Computed values

At the PBEsol level, AgNi2V in P4/mmm, #123 shows a lowest optical phonon at the zone centre (negative if imaginary) of 110.7 cm⁻¹. At the PBEsol+DMFT level, Nb4Se3S5 in Cm shows a calculated band gap of 0.00 eV. At the mBEEF level, Pt3Co in C2/m, #12 (+2.4% (001) biaxial strain) shows a net moment of 0.75 μB per atom. When unstrained Co0.25Pt0.75 (Pm-3m) is measured, the saturation moment per atom is 0.7 μB. At the HSE06 level, AlInLi2S2Se2 in C2, #5 shows a calculated band gap of 3.56 eV. According to rVV10, Sn4GeS4Se6 in P3m1 has an energy of formation of -0.31 eV per atom. At the HSE06 level, Na4InI5 in Immm (on the lattice of Na4AgI5) shows a lowest optical phonon at the zone centre (negative if imaginary) of 24.69 cm⁻¹. At the PBEsol level, Cd6Se2Te3S in C2, #5 shows a density of 7.073 g/cm³, a mean distance to the nearest neighbour of 2.738 Å, a lattice constant a of 7.086 Å, a lattice constant b of 12.41 Å, a lattice constant c of 7.092 Å and a β of the conventional cell of 110.1 °. At the MACE-MPA-0 (machine-learned potential) level, AlGaPbSe4 in P4/nbm, #125 shows a bulk modulus of 35 GPa. At the PBEsol level, NaK2OI in P4/mmm, #123 (remark: doubtful) shows a static permittivity of 8.9. According to optB88-vdW, Ru2CaGeAs in I4mm, #107 (+1% biaxial strain parallel to (100), zero out-of-plane strain) has a density of states within about 0.2 eV of the Fermi level of 0.575 states/eV per atom, an energy relative to the unstrained cell of 2.618 meV/atom and a mean in-plane stress, positive in tension of 2.179 GPa. At the HSE06+D3(BJ) level, OBr2 in I41/amd shows a volume of 24.7 Å³ per atom. According to r²SCAN, CuRbTe in P-6m2, #187 (remark: without LO-TO splitting) has a top optical phonon of 175 cm⁻¹. According to HSE06+BSE, AlBN2 in Cm, #8 has a binding energy of the lowest direct exciton of 0.416 eV, an energy of the lowest bright exciton of 4.365 eV and a refractive index at 589 nm with excitons of 2.359. At the HSE06 level, NiAs-type IrSb (uniaxial strain ε = +2.4% along [1-100]) shows a volume of 19.4 Å³ per atom. At the PBEsol level, LaCO3F in P-62m (+3.6% shear strain between [0001] and [11-20]) shows a calculated band gap of 4.30 eV. According to PET-OMat-S (machine-learned potential), ZnCd6Te7 in R3m, #160 has a lowest optical phonon at the zone centre (negative if imaginary) of 16.61 cm⁻¹, a mean lattice thermal conductivity at 300 K of 3.543 W/(m K), a lattice thermal conductivity across the c axis at 300 K of 3.418 W/(m K), a lattice thermal conductivity along the c axis at 300 K of 3.794 W/(m K) and a mean lattice thermal conductivity at 300 K with a single isotope of each element of 3.584 W/(m K).